DFT results

FeCoPd10 (P3m1) by r²SCAN => ΔH_f -0.05 eV per atom
GaPaSe4 (C2/m) by r²SCAN => ΔH_f -1.11 eV per atom
ScTi5N4 (Fddd) by PBEsol => bulk modulus B 198 GPa
CrZr31O15N33 (P1) by r²SCAN => energy above the lowest-energy combination of other phases 34 meV/atom
Zr2MoAl3 (P63/mmc) by r²SCAN => net spin moment 0.14 μB/atom
Zr36Au17C18P (P-6m2) by PBEsol => V/N 16.5 Å³/atom
Ti6C5H (C2/m) by r²SCAN => net spin moment 0.00 μB/atom
ThAg2In (Fm-3m), neutral In vacancy (VIn) by r²SCAN => M_tot(with vacancy) − M_tot(pristine) 0.00 μ_B
Cs2ZnTe2 (C2/m) by r2SCAN+rVV10 => mass per unit volume 4.38 g/cm^3, energy above the lowest-energy combination of other phases 72 meV/atom, E_coh 2.66 eV per atom
NaY3SiS7 (P63) by an estimate of Ce³⁺'s light (PBEsol ΔSCF and a learned potential's force constants, scaled to measurement) => estimated Ce³⁺ 5d→4f emission energy 2.58 eV
InAsS4 (I-4), (101) surface by r2SCAN+rVV10 (remark: may be polar) => E_surf 0.46 J/m²
MgRu3 (P-3m1) by r²SCAN => V/N 14.6 Å³/atom